Q: What does GGA-PBE give for MnFe6Co in P4/mmm (-0.5% biaxial strain in the (001) plane)?
A: The lattice constant a is 5.645 Å, the lattice parameter c is 2.843 Å, the crystallographic density D$_{x}$ is 8.230 g/cm^3, the ⟨d$_{NN}$⟩ is 2.446 Å, the min. Co–1NN distance is 2.458 Å and the first-shell Co bond distance (max.) is 2.458 Å.

Q: What does r²SCAN+rVV10 give for trigonal Sn$_{4}$Ge$_{7}$Si in P3m1 (-0.8% biaxial strain in the (0001) plane)?
A: The calculated bandgap is 0.00 eV.

In the lab, InSb (F-43m) shows a shear modulus of 22.1 GPa (isotropic average of measured elastic constants). In the lab, InSb (zincblende, F-43m) shows a Young's modulus of 61.9 GPa (isotropic polycrystal average).
Task: estimate the GGA-PBE result for wurtzite indium antimonide (remark: doubtful).
Answer: Hill-averaged shear modulus G$_{H}$ 17.98 GPa, Young's modulus (Voigt–Reuss–Hill average) 46.40 GPa, C11 62.77 GPa, C12 29.13 GPa, C13 18.32 GPa and C33 75.35 GPa

Task: estimate the DFT-LDA result for SnSi5 in P3m1 (-1% biaxial strain in the (0001) plane).
Answer: strain energy 2.510 meV/atom and average in-plane stress (tensile positive) -1.874 GPa

Task: estimate the PET-OMat-S (machine-learned potential) result for monoclinic HfTi$_{2}$NiSi$_{4}$ in Pm (remark: without LO-TO splitting).
Answer: highest optical phonon frequency at Γ 421 cm⁻¹

Q: What does rev-vdW-DF2 give for rhombohedral Sn$_{5}$C$_{4}$Ge in R3m (+1.5% biaxial strain in the (0001) plane)?
A: The average volume per atom is 18.7 Å3/atom.

Q: What does GGA-PBEsol give for tetragonal Ba$_{3}$Y$_{2}$S$_{6}$ in I4/mmm?
A: The ΔE$_{f}$ is -2.06 eV atom⁻¹.

Task: estimate the revPBE+D3 result for Cd3ZnTe2Se2 in Cmm2 (+0.75% uniaxial strain along [010]).
Answer: hole effective mass (harmonic mean over directions) 0.193 mₑ

Task: estimate the GGA-PBEsol result for tetragonal Ba$_{2}$TiSnO$_{6}$ in P4/mmm (-0.75% uniaxial strain along [100]) (remark: doubtful).
Answer: hole effective mass (harmonic mean over directions) 1.089 mₑ

Q: What does PET-OMAD-S+D3(BJ) (machine-learned potential) give for MoSSe in P-6m2 (P-6m2 order with 30% unlike pairs)?
A: The energy difference ΔE with respect to the P3m1 ordered configuration is -0.082 meV/atom.

Q: What does AM05 give for hexagonal BaAlSi in P$\bar{6}$m2 (-1% biaxial strain in the (0001) plane)?
A: The average volume per atom is 26.6 Å3/atom.

Experimentally, unstrained SiC (8H, P63mc) has a band gap of 2.86 eV (indirect, exciton gap).
Q: What does HSE06@PBE give for 8H-silicon carbide (+1.6% biaxial strain in the (10-10) plane)?
A: The calculated bandgap is 2.46 eV.